DFT results

α-silver gallium oxide (R-3m), +3% uniaxial strain along [1-100]
functional: PET-OMAD-S+D3(BJ) (machine-learned potential)
average volume per atom: 11.9 Å3/atom
lab value: unstrained AgGaO2 (Pna21): volume = 13.59 Å³/atom (293 K, diffraction)

GaSbSe4 (P-42c)
functional: PET-OMat-S+D3(BJ) (machine-learned potential)
average volume per atom: 31.0 Å3/atom

HfNb2TaC4 (Pmmm)
functional: r2SCAN+D3(BJ)-ATM
average volume per atom: 11.4 Å3/atom

PdGaSn (F-43m)
functional: MS-B86bl
average volume per atom: 20.0 Å3/atom

VWB2 (Amm2), at 10 GPa
functional: HSE06
average volume per atom: 9.3 Å3/atom

lithium auride (P4/mmm), 3 + 3 superlattice
functional: vdW-DF2
average volume per atom: 20.6 Å3/atom

Zn3Mg3S2Te3Se (Cm), +2% uniaxial strain along [010]
functional: r²SCAN
average volume per atom: 26.6 Å3/atom

Ru2GeSb (Pmc21)
functional: PET-OMAD-S (machine-learned potential)
average volume per atom: 16.3 Å3/atom

Sn6STe5 (P-3m1), -3% biaxial strain in the (10-10) plane
functional: r2SCAN+SOC
average volume per atom: 29.9 Å3/atom

Ga2InPSb2 (P3m1)
functional: PET-MAD-S 1.6 (machine-learned potential)
average volume per atom: 27.9 Å3/atom

CdLi2SiSe4 (I-4)
functional: LDA
average volume per atom: 23.0 Å3/atom

D019 SnNi3, +1.6% biaxial strain in the (0001) plane
functional: PET-OMAD-S (machine-learned potential)
average volume per atom: 12.7 Å3/atom
lab value: unstrained SnNi3 (P63/mmc): volume = 12.89 Å³/atom (diffraction)